crystal	space group	system	method	remark	enthalpy of formation [eV atom⁻¹]	measured
C2 Ga1 V1	P6_3mc, No. 186	-	MACE-MPA-0 (machine-learned potential)	-	0.29	-
AlGaO3	R3c	-	LDA	-	-2.87	-
Bi1 Sb1 Te3	P2/m, No. 10	-	r2SCAN+D4	doubtful: it includes the strain energy of another functional's geometry	-0.19	-
O1 Pt3 S5 Zn1	Amm2, No. 38	-	GGA-PBE	-	-0.37	-
m-ZrO2	-	-	GGA-PBE	doubtful: it includes the strain energy of another functional's geometry	-3.49	formation enthalpy -1097.5 kJ/mol (α, 298 K)
ordered CsCd0.5Hg0.5Cl3	Fm-3m, No. 225	-	LDA	-	-1.55	-
Ga1 Zr2	I4/mcm, No. 140	-	LDA	doubtful: it includes the strain energy of another functional's geometry	-0.50	formation enthalpy -160 kJ/mol, or -0.553 eV per atom (give or take 0.022, by direct synthesis calorimetry)
behierite (BTaO4)	-	-	optB86b-vdW	doubtful: it includes the strain energy of another functional's geometry	-2.92	-
Al2 Nb3 Ru6 Ti1	P-3m1, No. 164	-	rev-vdW-DF2	doubtful: it includes the strain energy of another functional's geometry	-0.56	-
SiGe2P4	P21/m	-	optB86b-vdW	doubtful: it includes the strain energy of another functional's geometry	0.22	-
Ga5 In2 P7	Imm2, No. 44	-	LDA	doubtful: it includes the strain energy of another functional's geometry	-0.32	-
IrPt3Si4	Pm	-	PET-OMAD-S (machine-learned potential)	-	-0.76	-
beta-Ga2O3	C2/m	-	GGA-PBE	doubtful: it includes the strain energy of another functional's geometry	-1.78	formation enthalpy -1089 kJ/mol (298 K, Kubaschewski thermochemical tables)
Bi1 Ge2 Sb1 Se4 Te1	Cm, No. 8	-	PBE+rVV10L	doubtful: it includes the strain energy of another functional's geometry	-0.22	-
Mg1 N6 Si3 Zn2	Cm, No. 8	-	PBE+D3(BJ)	-	-0.68	-
O8 Rb3 Ta1	I-42m, No. 121	-	MACE-MPA-0 (machine-learned potential)	-	-1.61	-
LaIr2Si2	P4/nmm	-	PET-OMat-S (machine-learned potential)	-	-1.03	-
ordered Hf0.5Zr0.5N	P-6m2, No. 187	-	GGA-PBE	doubtful: it includes the strain energy of another functional's geometry	-1.72	-
ordered In0.75Ga0.25Te0.25Se0.75	Cm, No. 8	-	PBEsol+D3(BJ)	doubtful: it includes the strain energy of another functional's geometry	-0.38	-
Ge1 O6 Pb1 Si1 Sr1	Pmmm, No. 47	-	GGA-PBEsol	-	-2.12	-
B1 Na3 S1 Se2	Cc, No. 9	-	r2SCAN+D3(BJ)	-	-1.05	-
In3AlGaAs5	Cm	-	PET-OMat-S+D3(BJ) (machine-learned potential)	-	-0.23	-
Na2NiAlF7 weberite	-	-	r²SCAN	-	-3.14	-
Cd1 In1 Sb2 Sr1	P3m1, No. 156	-	r²SCAN	-	-0.55	-
ordered ZnGeAs0.5P1.5	C2, No. 5	-	PET-OMat-S (machine-learned potential)	-	-0.20	-
S1 Se3 Te2 Zn6	P1, No. 1	-	MACE-MPA-0 (machine-learned potential)	-	-0.46	-
ordered InSe0.5S0.5	Cm, No. 8	-	r2SCAN+rVV10	-	-0.70	-
Mn2 P1 Sb1 Se6	R3, No. 146	2D sheet, 1 layer	rVV10	-	-0.12	-
Ag1 As1 Ca1	P-62m, No. 189	-	LDA	-	-0.87	-
In3PAsSb	Imm2	-	MACE-MPA-0 (machine-learned potential)	-	-0.18	-
ordered Cs0.5Rb0.5Sb2S4	P1, No. 1	-	rSCAN	doubtful: it includes the strain energy of another functional's geometry	-0.62	-
Cu3 In1 O2	R-3m, No. 166	-	GGA-PBE	-	-0.44	-